## NbIrSi (Pnma), (100) surface, 9.6 Å film
PW91 results
work function Φ: 4.61 eV

## TiTaSi4 (titanium tantalum silicide) (Amm2, no. 38)
vdW-DF-cx results
D(E) averaged from about 0.2 eV below to about 0.2 eV above EF: 0.425 states/eV per atom

## Cu3Sb (copper antimonide), (100) thin film, thickness ~9 Å, Ag replacing the outermost Cu atoms
DFT-LDA results
D(E) averaged from about 0.2 eV below to about 0.2 eV above EF: 0.272 states/eV per atom

## BiBr3 (C2/m)
DFT-LDA results
Hill-averaged shear modulus GH: 6.21 GPa
isotropic Young's modulus in the Voigt–Reuss–Hill (VRH) scheme: 16.36 GPa

## intermetallic Li2RhGa (F-43m, no. 216), (1 1 0)-oriented surface, 4.2 Å thin film
DFT (PBE) results
work function Φ: 3.41 eV

## intermetallic PtZnAl4 (I422, no. 97), (1 0 0)-oriented surface, 12.3 Å thin film
DFT (PBE) results
work function Φ: 4.25 eV

## CdHgZn2Se2S2 (Pm, no. 6)
DFT (r2SCAN) results
computed widest band gap in the vicinity of the Fermi level: 0.826 eV
computed energy separation between the highest filled and lowest empty states: 0.826 eV

## SrAlSnH (P3m1), (11-20) surface, 8.9 Å film
hybrid DFT (HSE06) results
EA: 3.31 eV

## TaGeSi (P3212), (0001) surface, 6.7 Å film
DFT (PBE) results
D(E) averaged from about 0.2 eV below to about 0.2 eV above EF: 0.732 states/eV per atom

## PbI2 (P63mc), sheet, 2 layers
PBEsol+D3(BJ) results
computed min. direct gap: 2.371 eV
measured: bulk PbI2 (4-layer polytype, P63mc): band gap 2.54 eV (1.5 K)

## rock-salt AlN, (0 0 1)-oriented surface, 6.1 Å thin film
rVV10 results
surface formation energy: 1.54 J/m²

## CuAlNCl (P3m1), (11-20) surface, 6.5 Å film
PBE+D3 results
ionization potential: 5.15 eV